Computed values

We ran r2SCANh on ScBiBa$_{2}$O$_{6}$ (Fm$\bar{3}$m) and found that its calculated band gap is 3.38 eV. We ran an optimally tuned hybrid with spin-orbit coupling on Sr4ZrO6 (R-3c) and found that its calculated band gap is 6.04 eV. When SrZnSnSe4 (Ama2) is calculated with an optimally tuned hybrid with spin-orbit coupling, the calculated band gap is 3.11 eV. In experiments on SrZnSnSe4 (orthorhombic), the band gap is 1.82 eV. When SrGeO$_{3}$ (P$\bar{1}$) is calculated with HSE06, the calculated band gap is 5.15 eV. Experiment gives SrGeO3 (cubic perovskite, Pm-3m) a band gap of 2.7 eV. We ran HSE06 on ordered CdSnAs$_{0.5}$P$_{1.5}$ (C2) and found that its calculated band gap is 0.97 eV. When ordered Hg$_{0.5}$Zn$_{0.5}$SnAs$_{2}$ (I$\bar{4}$) is calculated with HSE06+D3, the calculated band gap is 0.27 eV. When GaVTiN (P$\bar{3}$m1) is calculated with r2SCAN, the calculated band gap is 0.00 eV. We ran HSE06 on MnLaSrSbO$_{6}$ (Pc) and found that its calculated band gap is 3.01 eV.